When ZnTiN2 [I-42d] (+2.25% shear strain between [001] and [100]) is calculated with HSE06, the theoretical band gap is 2.75 eV.
When CaAuAgGe₂ [I4̄m2, No. 119] (using the CaAuCuGe₂ cell parameters) is calculated with optB88-vdW, the theoretical band gap is 0.00 eV.
When Mg₂PbZnSe₄ [I4̄2m, No. 121] (using the Mg₂HgZnSe₄ cell parameters) is calculated with HISS+SOC, the theoretical band gap is 1.50 eV.
We ran rMS-RPBEl on Ca3Ag2Al [P4/mmm] and found that its theoretical band gap is 0.00 eV.
When VMoIr6 [Fm-3m] is calculated with revTPSS, the theoretical band gap is 0.00 eV.
When hexagonal gallium(III) phosphide (ε_[112̄0] = +1.6%, uniaxial) is calculated with WC, the theoretical band gap is 1.11 eV. In experiments on GaP (P63mc), the band gap is 2.19 eV (nanostructure, film, 10 K, photoluminescence excitation).
We ran HSE06 on Y₂Pt₃Zn [R3̄m, No. 166] and found that its theoretical band gap is 0.00 eV.
We ran PBEsol on HfTiNb₈ [Cmmm, No. 65] (biaxially strained by +3% in the (010) plane) and found that its theoretical band gap is 0.00 eV.
We ran HSE06 on HgCu3O2 [P2] and found that its theoretical band gap is 0.28 eV.
We ran BLYP on ZnLaNi₂As₂ [P3̄m1, No. 164] (using the MgLaNi₂As₂ cell parameters) and found that its theoretical band gap is 0.00 eV.
We ran vdW-DF3-opt1 on Ru₂Rh [P6̄m2, No. 187] and found that its theoretical band gap is 0.00 eV.
We ran optB86b-vdW on CrRh₃ [P6₃/mmc, No. 194] and found that its theoretical band gap is 0.00 eV.